First-principles data

With PBE0@PBE, we obtain for a free-standing 2D crystal of monoclinic BiSb3Se2Te4 in No. 8 (1 layer) a computed band gap of 1.61 eV.

With PBE, we obtain for NiAgAl3 in P3m1 a computed band gap of 0.00 eV.

Calculations on orthorhombic boron nitride in No. 42 with HSE06@PBE yield a computed band gap of 4.61 eV. As measured, BN (h-BN, P63/mmc) has a band gap of 6.1 eV.

With PBE+D3(BJ), we obtain for a free-standing 2D crystal of monoclinic In4TeSeS2 in No. 8 (1 layer) a computed band gap of 1.37 eV.

With PBEsol+U, we obtain for tetragonal SZO in No. 140 a computed band gap of 3.64 eV.

Calculations on trigonal MnCo2 (0001) in No. 164 (5.9 Å film) with PBE (remark: doubtful) yield a computed band gap of 0.00 eV.

Calculations on tetragonal MgHg2Te3 (100) in No. 119 (6.9 Å film) with PBEsol yield a computed band gap of 1.06 eV.

Calculations on a free-standing 2D crystal of rhombohedral InGaSe2 in No. 160 (1 layer) with HSE06 yield a computed band gap of 2.51 eV.

Calculations on In2Ga2AlAs3P2 in Cm with HSE06@PBE yield a computed band gap of 1.37 eV.

Calculations on monoclinic Ge3SSeTe in No. 8 with HSEsol yield a computed band gap of 0.26 eV.

With HSE06@PBE, we obtain for layered hexagonal aluminum nitride (10-10) (11.5 Å film) a computed band gap of 2.88 eV. In the lab, bulk AlN (phase not stated) shows a band gap of 5.9 eV (298 K, listed as indirect).

Calculations on rhombohedral Pb2SSe (11-20) in No. 166 (8.5 Å film) with HSE06 yield a computed band gap of 1.79 eV. Measurements on bulk PbS0.5Se0.5 (alloy, Fm-3m) find a band gap of 0.33 eV (300 K).

With HSE06, we obtain for trigonal CaZn2P2 (11-20) in No. 164 (4.0 Å film) a computed band gap of 2.38 eV.

Calculations on orthorhombic Ga2Al3Sb5 in No. 44 with HSEsol yield a computed band gap of 1.43 eV.

Calculations on θ-aluminum oxide with HSE06 yield a computed band gap of 6.37 eV. Experimentally, it has a band gap of 7.4 eV (θ).

With HSE06@PBE, we obtain for orthorhombic NaLiH4N2 in No. 43 a computed band gap of 3.60 eV.